## W2CrPdN (space group No. 123)
GGA-PBEsol results
volume per atom: 12.7 Å3/atom

## Ta3Nb4CN6 (space group No. 156), point defect As_{N} (site 1 of 6), dopant: As, 16.7%
LDA results
density of states within about 0.4 eV of the Fermi energy: 0.297 states/eV per atom

## V5SeS3 (space group Cm)
r²SCAN results
volume per atom: 14.5 Å3/atom

## ScPt2In (space group P4/mmm), (110) surface, 17.0 Å film
SCAN+rVV10 results
density of states within about 0.2 eV of the Fermi energy: 0.371 states/eV per atom

## half-Heusler ZrPdGe (space group F-43m), (110) surface, 8.6 Å film
r²SCAN results
electron affinity: 3.77 eV

## Tl3ClBr2 (space group Immm)
HSE06 results
calculated band-gap energy: 3.07 eV

## PtCu6 (space group No. 148)
HSE06 results
density of states within about 0.4 eV of the Fermi energy: 0.232 states/eV per atom

## ordered Ca4Mg2.5Zn0.5 (space group No. 65)
r²SCAN results
average distance between Zn and its 12 nearest neighbours: 3.466 Å

## TaNi3 (space group No. 194), vanadium-for-tantalum substitution, substituted fraction x = 1/6
HSE06 results
density of states within about 0.4 eV of the Fermi energy: 0.321 states/eV per atom

## WMoS2Se2, Br substituting for Se (next to 2 Mo and 1 W) in a sheet, 1 in 12
HSE06 results
remark: doubtful
work function: 4.58 eV

## Sc2Ti2Sn2O (space group No. 139), (1 0 0) surface plane, slab thickness = 4.1 Å
r²SCAN results
specific surface energy: 1.39 J m⁻²

## Zr4NiCu (space group No. 97), point defect Hf_{Zr}, substituted fraction x = 1/16
GGA-PBEsol results
density of states within about 0.4 eV of the Fermi energy: 1.143 states/eV per atom

## PtAu4Ag (space group Cmc21), (010) surface, 14.8 Å film
r²SCAN results
remark: doubtful: the cells may differ in a second way, such as a distortion that only some of them made, so their differences needn't come from the stated change
specific surface energy: 1.03 J m⁻²

## In3AlAsSb3 (space group No. 156), point defect Zn_{Al}, substituted fraction x = 1/4
r²SCAN results
density of states within about 0.4 eV of the Fermi energy: 0.153 states/eV per atom

## Cu2CdSiS2Te2 (space group No. 42), (1 1 0) surface plane, slab thickness = 5.8 Å
r²SCAN results
IP: 5.77 eV

## TiIrSi (space group No. 62)
BEEF-vdW results
density of states within about 0.4 eV of the Fermi energy: 0.659 states/eV per atom

## BaRhAg2In4 (space group R-3m), (11-20) surface, 4.6 Å film
r²SCAN results
average distance from each atom to its closest neighbor: 2.846 Å
film thickness (nucleus to nucleus): 2.706 Å
minimum nearest-neighbour distance: 2.657 Å

## Zr2S (space group No. 164), point defect Te_{S}, substituted fraction x = 1/9
r²SCAN+SOC results
density of states within about 0.4 eV of the Fermi energy: 0.436 states/eV per atom

## Co2ZrSi2 (space group No. 139)
LDA results
density of states within about 0.4 eV of the Fermi energy: 0.601 states/eV per atom

## Sc2ZrPd (space group No. 123), (1 1 0) surface plane, slab thickness = 4.6 Å
r²SCAN results
specific surface energy: 1.27 J m⁻²

## LaPtGe3 (space group No. 10), (1 0 0) surface plane, slab thickness = 4.2 Å
HISS results
density of states within about 0.2 eV of the Fermi energy: 0.450 states/eV per atom

## NbPo2H (space group No. 160)
rVV10 results
formation energy from the elements: -0.20 eV per atom

## LiUN2 (space group I41/amd)
GGA-PBEsol results
volume per atom: 12.9 Å3/atom
lab value: volume = 13.31 Å³/atom (diffraction)

## CdSiAsP (space group No. 24)
HSE06 results
remark: doubtful: it includes the strain energy of another functional's geometry
mixing enthalpy with respect to I-42d CdSiP2 and I-42d CdSiAs2: 6.831 meV atom⁻¹

## Mg4VO5 (space group No. 87)
r²SCAN+D3(BJ)-ATM results
remark: not the ground state
maximum atom-resolved spin moment: 2.353 μB

## Sc3NiGa3Ge2 (space group No. 189)
LDA results
density of states within about 0.2 eV of the Fermi energy: 0.524 states/eV per atom

## Fe3Co2Pt4Ni (space group Pmm2), (110) surface, 8.6 Å film
HSE06 results
work function: 4.77 eV

## Ba2Bi2O7 (space group No. 74), point defect Sr_{Ba} (site 2 of 2), substituted fraction x = 1/8
GAM results
remark: doubtful: it includes the strain energy of another functional's geometry
substitution energy: 0.07 eV

## AlSbSe4 (space group No. 12), neutral point defect Al_{i}, 36 atoms/cell
r²SCAN+D3(BJ) results
density of states within about 0.4 eV of the Fermi energy: 0.168 states/eV per atom

## La2TaNbO8 (space group No. 5), point defect N_{O} (site 1 of 4), substituted fraction x = 1/16
MACE-MPA-0 (machine-learned potential) results
substitution energy: 4.22 eV

## RbK2H2F (space group I4/mmm), (110) surface, 8.4 Å film
HSE06 results
electron affinity: 0.61 eV

## bcc Cr, (3 1 1) surface plane, slab thickness = 11.5 Å
HLE17 results
work function: 4.21 eV
lab value: Cr (Im-3m): work function = 4.6 eV (average value)